Simulation summary

When Ge7Si (Pmm2) is calculated with PBEsol, the longest Si bond length in the first coordination shell is 2.421 Å.
When AlCu (No. 59) is calculated with PET-OMat-S (machine-learned potential), the cell volume per atom is 13.6 Å³ per atom. In experiments on AlCu (C2/m), the volume is 14.03 Å³/atom (diffraction).
We ran PBE on Hf3ScTi4Si8 (No. 6) and found that its density of states within about 0.4 eV of the Fermi energy is 0.398 states/eV per atom.
We ran PBEsol on HfW2VN2 (No. 99) (at 6 GPa) and found that its density of states within about 0.2 eV of the Fermi energy is 0.405 states/eV per atom.
We ran rigid-ion Morse (force field) on SnSi2O6 (No. 5) (ε_[100] = -1%, uniaxial) (remark: doubtful: it relaxed to a cell whose proportions differ from the given one's by over 8%) and found that its cell volume per atom is 14.7 Å³ per atom.
We ran PBEsol on Hf2Zr2C3N (No. 166) (-2.4% (0001) biaxial strain) and found that its lattice parameter along the a axis is 3.187 Å, its unit-cell parameter c is 32.38 Å, its crystallographic density D_x is 10.31 g/cm³, its mean NN distance is 2.254 Å, its min. C–1NN distance is 2.223 Å and its longest C bond length in the first coordination shell is 2.333 Å.
When MgNb2O6 (P42/mnm) is calculated with PBEsol (remark: without LO-TO splitting), the highest phonon wavenumber at q = 0 (without LO–TO splitting) is 851 cm^-1. Measurements on MgNb2O6 (Pbcn) find a highest zone-centre phonon of 906.8 cm⁻¹ (powder, doped, Raman).
When K5Cl4I (No. 166) (at 4 GPa) is calculated with HSE06, the theoretical minimum direct band gap is 5.123 eV.